MgCu4In (F-43m): theory against experiment

### Lattice constant a
| source | value | notes |
|---|---|---|
| r2SCAN meta-GGA | 6.986 Å | calculated |
| measured | 7.059 Å | diffraction |